{"formula": "Cs₂PuI₂Cl₄", "sg": "C2/m", "xc": "r2SCAN+U", "formation energy [eV/atom]": -1.99}
{"formula": "TaVW2", "sg": "F-43m", "xc": "DFT (r2SCAN)", "states at Fermi level with spin-orbit coupling [per eV per atom]": 0.89, "cohesive energy with spin-orbit coupling [eV/atom]": 6.90}
{"formula": "V3FeAs4", "sg": "Pm", "xc": "DFT (r2SCAN)", "electrons per atom (filled shells, V 3d)": 3.9, "band centre from the Fermi level (filled shells, V 3d) [eV]": -1.89, "electrons per atom (filled shells, Fe 3d)": 6.7, "band centre from the Fermi level (filled shells, Fe 3d) [eV]": -2.78, "electrons per atom (filled shells, As 4s)": 1.6, "band centre from the Fermi level (filled shells, As 4s) [eV]": -11.50}
{"formula": "half-Heusler ErAuPb", "xc": "DFT (r2SCAN)", "electrons per atom (filled shells, Pb 6p)": 3.1, "band centre from the Fermi level (filled shells, Pb 6p) [eV]": -2.83}
{"formula": "FeTi₅(PO₄)₆", "sg": "P1", "xc": "r2SCAN+U", "mean Bader basin volume (Fe) [Å³]": 9.6, "mean Bader basin volume (Ti) [Å³]": 8.5, "mean Bader basin volume (P) [Å³]": 2.8, "mean Bader basin volume (O) [Å³]": 15.3}
{"formula": "Ba₂Ag₃Zn₄Sn", "sg": "P4̄m2", "xc": "DFT (r2SCAN)", "colour CIELAB (L*)": 86, "colour CIELAB (a*)": -3, "colour CIELAB (b*)": 5, "colour CIELAB (C*)": 6}
{"formula": "Sr6Co(CN2)2N3", "sg": "P21212", "xc": "DFT (r2SCAN)", "hole mass (along c) [m_e]": 1.2}
{"formula": "YbBr₃", "sg": "C2/m", "xc": "r2SCAN+rVV10", "electron mass (at 12° from the normal to the ab plane) [m_e]": 5.4, "electron mass (along b) [m_e]": 17, "electron mass (at 12° from a) [m_e]": 20}
{"formula": "FrCeS2", "sg": "P63/mmc", "xc": "r2SCAN+rVV10", "field gradient Vzz (Fr) [×10²¹ V/m²]": -38.7, "field gradient's asymmetry (Fr)": 0.00, "field gradient Vzz (S) [×10²¹ V/m²]": 0.30, "field gradient's asymmetry (S)": 0.00, "quadrupole coupling size (S) [MHz]": 0.510, "highest NQR line (S) [MHz]": 0.255}
{"formula": "C15 NpFe₂", "measured": "volume 15.19 Å³/atom (diffraction)", "xc": "DFT (r2SCAN)", "volume [Å³/atom]": 15.7}
{"formula": "Sr₂SnBi₄", "sg": "I4/mmm", "xc": "r2SCAN+rVV10", "electrons per atom (filled shells, Bi 6p)": 3.6, "band centre from the Fermi level (filled shells, Bi 6p) [eV]": -2.37}
{"formula": "Ti2MnIr2CuGa2", "sg": "P-4m2", "xc": "DFT (r2SCAN)", "electrons per atom (filled shells, Ti 3d)": 2.9, "band centre from the Fermi level (filled shells, Ti 3d) [eV]": -2.45, "electrons per atom (filled shells, Mn 3d)": 5.6, "band centre from the Fermi level (filled shells, Mn 3d) [eV]": -3.05, "electrons per atom (filled shells, Ir 5d)": 8.0, "band centre from the Fermi level (filled shells, Ir 5d) [eV]": -3.40}